Simulation summary

With revPBE, we obtain for chalcopyrite CdSiAs2 a volume of 25.3 Å³/atom.
With r2SCAN+D4, we obtain for farringtonite Mg3(PO4)2 (P21/c) a volume of 12.0 Å³/atom. Experimentally, Mg3(PO4)2 (P21/c) has a volume of 12.24 Å³/atom (296 K, diffraction).
Calculations on CdSnP2 chalcopyrite with optB88-vdW yield a volume of 26.1 Å³/atom.
Calculations on α-Co2SiO4 with r2SCAN+rVV10 yield a volume of 10.3 Å³/atom. When Co2SiO4 (Pnma) is measured, the volume is 10.51 Å³/atom (55 K, diffraction).
Calculations on KI (Fm-3m) with vdW-DF3-opt2 yield a volume of 42.6 Å³/atom. When it is measured, the volume is 44.09 Å³/atom (diffraction).
Calculations on monoclinic WO3 (P21/c) with RPBE yield a volume of 14.8 Å³/atom. Measurements on it find a volume of 13.24 Å³/atom (diffraction).
Calculations on La3CuGeSe7 (P63) with LAK yield a volume of 27.2 Å³/atom. As measured, La3CuGeSe7 (P63) has a volume of 25.46 Å³/atom (diffraction).
With revPBE+D3, we obtain for NaCeP2Se6 (P21/c) a volume of 23.8 Å³/atom. Experiment gives it a volume of 25.52 Å³/atom (293 K, diffraction).
With GGA-PBEsol, we obtain for tetragonal zircon BiVO4 a volume of 14.2 Å³/atom. Experimentally, it has a volume of 14.63 Å³/atom (diffraction).
Calculations on cubic perovskite BaIrO3 with optB88-vdW yield a volume of 13.3 Å³/atom. Experiment gives it a volume of 13.79 Å³/atom (diffraction).
Calculations on K2FeGe3Se8 (P21) with r2SCAN0 yield a volume of 29.9 Å³/atom. As measured, it has a volume of 28.22 Å³/atom (153 K, diffraction).
With HSE06+D3, we obtain for ICl (P21/c) a volume of 33.2 Å³/atom. In experiments on it, the volume is 35.72 Å³/atom (diffraction).
With rVV10, we obtain for tephroite (Mn2SiO4) a volume of 11.9 Å³/atom. Experimentally, it has a volume of 11.62 Å³/atom (diffraction).
Calculations on RhAs3 (Im-3) with optB88-vdW yield a volume of 19.7 Å³/atom. In the lab, it shows a volume of 18.86 Å³/atom (diffraction).
With OFR2, we obtain for cubic Mg2Si a volume of 20.9 Å³/atom. When Mg2Si (Fm-3m) is measured, the volume is 21.22 Å³/atom (diffraction).
Calculations on RhGe (Pnma) with LAK yield a volume of 15.7 Å³/atom. Experimentally, RhGe (Pnma) has a volume of 15.01 Å³/atom (diffraction).
With MS2, we obtain for Ba5Nb4O15 (P-3m1) a volume of 14.3 Å³/atom. In the lab, it shows a volume of 14.28 Å³/atom (298 K, diffraction).
Calculations on D022 TaPd3 with vdW-DF2 yield a volume of 16.9 Å³/atom. In experiments on it, the volume is 15.01 Å³/atom (diffraction).
Calculations on Fe4O5 (Cmcm) with GGA-PBE yield a volume of 9.9 Å³/atom. Experimentally, it has a volume of 9.94 Å³/atom (diffraction).
Calculations on green phase BaYb2CuO5 with HSE06+D3 yield a volume of 12.8 Å³/atom. As measured, BaYb2CuO5 (Pnma) has a volume of 13.28 Å³/atom (diffraction).
Calculations on Ba3Cr2O8 (R-3m) with GGA-PBEsol yield a volume of 15.2 Å³/atom. In experiments on Ba3Cr2O8 (R-3m), the volume is 15.68 Å³/atom (296 K, diffraction).
Calculations on Co2B (I4/mcm) with rev-vdW-DF2 yield a volume of 8.6 Å³/atom. When it is measured, the volume is 8.85 Å³/atom (diffraction).
Calculations on famatinite-type Cu3SbSe4 with r²SCAN yield a volume of 22.6 Å³/atom. When it is measured, the volume is 22.59 Å³/atom (diffraction).
Calculations on L21 Ni2ZrAl with optB88-vdW yield a volume of 14.3 Å³/atom.